First-principles data

Formula & Space group & System & Functional & Computed band-gap energy [eV] & experimental value \\
\hline
w-BN & - & +1.5% biaxial strain in the (10-10) plane & mBJ & 6.64 & unstrained BN (phase not stated): band gap 6.0 eV \\
Zr$_2$NbRu$_3$Si$_3$ & Amm2, No. 38 & - & DFT (LDA) & 0.00 & - \\
La$_7$Pd$_3$ & P6$_3$mc, No. 186 & - & DFT-PBE & 0.00 & band gap 0 eV (a metal, no gap) \\
MoRuN2 & P63/mmc & - & DFT-r2SCAN & 0.00 & - \\
CdCuO$_2$ & P3m1, No. 156 & +2.4% uniaxial strain along [0001] & rSCAN & 0.00 & - \\
Al$_2$PAs & F$\bar{4}$3m, No. 216 & - & HSE06@PBE & 2.09 & - \\
Ni$_2$Ag$_3$Cu$_2$Ga & Pmmm, No. 47 & at 12 GPa & DFT (LDA) & 0.00 & - \\
BaLaGaO$_4$ & I4mm, No. 107 & -1.5% uniaxial strain along [001] & HSE06@PBE & 4.92 & - \\
SnSi$_7$ & I$\bar{4}$2m, No. 121 & - & HSE06@PBE & 0.98 & - \\
InGa3Se2S2 & P3m1 & at 1.5 GPa & GW (G₀W₀@PBE) & 1.82 & - \\
TiSi$_5$C$_6$ & R3, No. 146 & - & rev-vdW-DF2 & 1.69 & - \\
GaAlSb$_2$ & R3m, No. 160 & +1.5% biaxial strain in the (0001) plane & PW91 & 0.00 & - \\